We ran HISS on Tb2O2S (terbium oxysulfide) (space group P-3m1) and found that its calculated band gap is 0.0 eV.

When Y2SiS (space group P4/mmm) is calculated with DFT-LDA, the elastic constant C13 is 22.76 GPa, the elastic constant C33 is 235.2 GPa, the elastic constant C44 is 42.61 GPa, the Poisson's ratio (Hill average) is 0.245, the longitudinal speed of sound in a polycrystal is 6.006 km/s and the transverse speed of sound in a polycrystal is 3.492 km/s.

When AlNbO4 (aluminium niobate) (space group P2/c) is calculated with HSE06+BSE, the binding energy of the lowest direct exciton is 0.847 eV, the energy of the lowest bright exciton is 4.107 eV and the refractive index at 589 nm with excitons is 2.241.

When Al4As3InN2 (space group I-4m2) is calculated with rVV10, the formation energy is -0.4 eV per atom.

We ran Stillinger-Weber (force field) on CdHgSTe (space group Cm) (under +1.2% shear between [010] and [001]) and found that its lowest optical phonon at the zone centre (negative if imaginary) is 49.20 cm⁻¹.

When BeSe2Zn (space group P-4m2) (-2% [001] uniaxial strain) is calculated with r2SCAN meta-GGA, the lattice constant a is 3.841 Å, the lattice constant c is 5.357 Å, the density is 4.883 g/cm³, the mean distance to the nearest neighbour is 2.305 Å, the shortest distance from Zn to its first shell of neighbours is 2.421 Å and the longest distance from Zn to its first shell of neighbours is 2.421 Å.

We ran r2SCAN meta-GGA on Br5I3O2W2 (space group P1) (remark: doubtful: it includes the strain energy of another functional's geometry) and found that its formation energy is -1.0 eV per atom.

When WNi2 (space group Immm) is calculated with PET-OMAD-S (machine-learned potential), the volume is 12 Å³ per atom.

We ran r2SCAN meta-GGA on K4Na2PSb (space group P-6m2) and found that its volume is 34 Å³ per atom.

When PtB (platinum monoboride) (space group I41/amd) (fixed NiB cell) is calculated with DFT (PBEsol), the density of states within about 0.2 eV of the Fermi level is 0.266 states/eV per atom.

When LaPt (space group Cmcm) is calculated with DFT (PBEsol), the density is 11.39 g/cm³, the mean distance to the nearest neighbour is 3.004 Å, the lattice constant a is 3.945 Å, the lattice constant b is 10.98 Å, the lattice constant c is 4.493 Å and the mean distance from the La site to its 9 nearest neighbours is 3.215 Å. In the lab, it shows a = 3.974, b = 11.037, c = 4.558 Å (on the paper's own axes).

We ran rev-vdW-DF2 on AlCsS2 (space group C2/c) (+0.8% [010] uniaxial strain) and found that its volume is 31 Å³ per atom.

We ran r²SCAN+D3(BJ) on Ca2GeI6 (space group R-3m) and found that its volume is 39 Å³ per atom.

We ran r2SCAN meta-GGA on PbSiO3 (lead metasilicate) (space group Pm-3m) ((001) in-plane biaxial strain of -1.5%) and found that its density is 9.315 g/cm³, its mean distance to the nearest neighbour is 1.991 Å, its shortest distance from Si to its first shell of neighbours is 1.827 Å, its longest distance from Si to its first shell of neighbours is 1.891 Å and its strain normal to the (001) plane is 1.911 %. When unstrained PbSiO3 (phase not stated) is measured, the density is 6.49 g/cm³ (298 K).

When CGe3Sn6 (space group R3m) (under an applied pressure of 6 GPa) is calculated with HSEsol, the calculated band gap is 0.0 eV.

We ran HSE06 hybrid DFT on CaCuIn2 (space group Cmcm) (at 2 GPa) and found that its density of states within about 0.2 eV of the Fermi level is 0.260 states/eV per atom.

We ran BEEF-vdW on AlInN4Sc2 (space group P4mm) and found that its formation energy is -1.0 eV per atom.

When AlMg4 (space group Immm) is calculated with optPBE-vdW, the volume is 22 Å³ per atom.

We ran DFT (PBEsol) on NiRh2Sc (space group P4/mmm) (fixed ScRh2Pt cell) and found that its magnetic moment is 0.0 μB per atom.

When IrGe2 (space group Pnnm) is calculated with r²SCAN-L, the formation energy is -0.2 eV per atom.

When CdMg2S4Sn (space group R3m) is calculated with r2SCAN meta-GGA, the lowest optical phonon at the zone centre (negative if imaginary) is 56.83 cm⁻¹.

When CSi6Sn (space group P3m1) is calculated with GFN1-xTB (tight binding), the calculated band gap is 0.0 eV.

We ran DFT (PBEsol) on CrHf4W (space group P4/mmm) and found that its transverse speed of sound in a polycrystal is 1.711 km/s and its elastic Debye temperature is 216.6 K.

We ran B3PW91 on Cd4Mg2S3Se3 (space group P3m1) (under an applied pressure of 3 GPa) and found that its calculated band gap is 2.5 eV.